DFT results

MgZn₇Se₈ (space group F4̄3m, no. 216)
functional: r2SCAN+rVV10
volume per atom: 23 Å3/atom

cinnabar (HgS)
functional: r2SCAN+rVV10
volume per atom: 24 Å3/atom
experiment: volume = 23.55 Å³/atom (diffraction)

LiBaCuSiTe₄ (space group I4̄, no. 82)
functional: HSE06
volume per atom: 31 Å3/atom

Na₇Y₂(P₃O₁₀)(P₂O₇)₂ (space group P2/c, no. 13)
functional: r2SCAN
volume per atom: 13 Å3/atom